Computed values

Crystal; Symmetry; Case; Method; Remark; Result; measured
Mg3(BO3)2; Pnnm; -; HSE06+D3; -; theoretical smallest direct band-gap energy Eg,dir 7.88 eV; -
ThOS; P4/nmm; -; HSE06, corrected for spin-orbit coupling; -; theoretical smallest direct band-gap energy Eg,dir 1.85 eV; band gap = 2.22 eV (single crystal, single-crystal optical absorption)
ThSi; Pnma; -; BLYP; -; "unit cell dimension a 7.982 Å; unit cell dimension b 4.343 Å; lattice parameter c 5.990 Å"; a = 7.88, b = 4.15, c = 5.89 Å (diffraction, on the paper's own axes)
KAg2SbS4; I-42m; -; RPBE; -; "unit cell dimension a 6.864 Å; lattice parameter c 9.661 Å"; a = 6.886, c = 8.438 Å (diffraction)
cubic Au₂HfAl; Fm-3m, No. 225; -; DFT-HSE06; -; ΔHf -0.52 eV atom⁻¹; -
tetragonal palladium sulfide; -; -; DFT-r2SCAN; -; "unit cell dimension a 6.478 Å; lattice parameter c 6.631 Å"; a = 6.429, c = 6.608 Å (diffraction)
normal spinel magnesium aluminate; -; -; PBE0; -; theoretical band gap Eg 7.94 eV; -
cesium silver antimony chloride double perovskite; -; -; DFT-HSE06; -; ΔHf -1.39 eV atom⁻¹; -
spinel CdIn2O4; Fd-3m; on the r2SCAN structure; G0W0 from r2SCAN; -; theoretical band gap Eg 2.77 eV; -
Tl3TaS4; I-43m; -; revPBE+D3; D3 may have made this false; unit cell dimension a 7.650 Å; a = 7.67 Å (diffraction)
orthorhombic yttrium fluoride; -; -; HSEsol; -; theoretical smallest direct band-gap energy Eg,dir 10.30 eV; -
rhombohedral Bi2Se3; R-3m; -; MS2; -; theoretical band gap Eg 0.67 eV; band gap = 0.3 eV (298 K)
cubic boron nitride (BN); F-43m, No. 216; -; vdW-DF3-opt2; -; "single-crystal elastic constant C33 786 GPa; single-crystal elastic constant C44 450 GPa; single-crystal elastic constant C66 450 GPa"; C44 = 480 GPa (cubic)
rhombohedral rhenium trichloride (ReCl₃); R-3m, No. 166; -; PBE0; it relaxed far from the starting structure; "unit cell dimension a 10.245 Å; lattice parameter c 24.996 Å"; a = 10.33, c = 20.36 Å (single crystal, high-temperature form, hexagonal axes, X-ray diffraction)
monoclinic CsInTe₂; C2/c, No. 15; -; r2SCAN+rVV10; -; crystal cohesive energy 3.02 eV atom⁻¹; -
monoclinic beryllium hexaaluminate (BeAl₆O₁₀); P2₁/c, No. 14; -; revTPSS; -; mean atomic volume 8.8 Å³ per atom; -